DFT results

NaNbS2 in P63/mmc by LAK → calculated bandgap energy 0.89 eV
B₂GaP₃ in P3m1 by PBE (remark: doubtful: so small a gap may close between the k-points) → calculated bandgap energy 0.06 eV
BN in Fmm2, (010) biaxial strain, ε = -3% by GFN1-xTB (tight binding) → calculated bandgap energy 4.03 eV [experiment: unstrained BN (P63/mmc): optical gap = 5.96 eV (luminescence excitation)]
PtCu3 in Pm-3m, +1.2% uniaxial strain along [001] by LDA → calculated bandgap energy 0.00 eV [experiment: unstrained PtCu3 (ordered L1_2, Pm-3m): band gap = 0 eV (metallic, no gap)]
YAlN2 in P3m1, on the lattice of InAlN2 by HSE06@PBE → calculated bandgap energy 3.01 eV
BaHI in P4/nmm by PBEsol → calculated bandgap energy 2.42 eV
InAl2PAs2 in I-4m2, +0.75% biaxial strain in the (001) plane by B3LYP → calculated bandgap energy 2.45 eV
fcc Au, at 1.5 GPa by PBE+SOC → calculated bandgap energy 0.00 eV [experiment: Au (Fm-3m) at ambient pressure: band gap = 0 eV (a metal, no gap)]
NRuW in P4/nmm by LDA → calculated bandgap energy 0.00 eV
B2 CuPd, (110) biaxial strain, ε = -1.5% by PBE → calculated bandgap energy 0.00 eV [experiment: unstrained CuPd (Pm-3m): band gap = 0 eV (metallic, no gap)]
zinc-blende InAs in F-43m, at 1.5 GPa by HSE06 → calculated bandgap energy 0.37 eV [experiment: InAs (F-43m) at ambient pressure: band gap = 0.35 eV (bulk)]
CsCl-type AlRu, at 10 GPa by r²SCAN → calculated bandgap energy 0.00 eV [experiment: AlRu (Pm-3m) at ambient pressure: band gap = 0 eV (metallic, no gap)]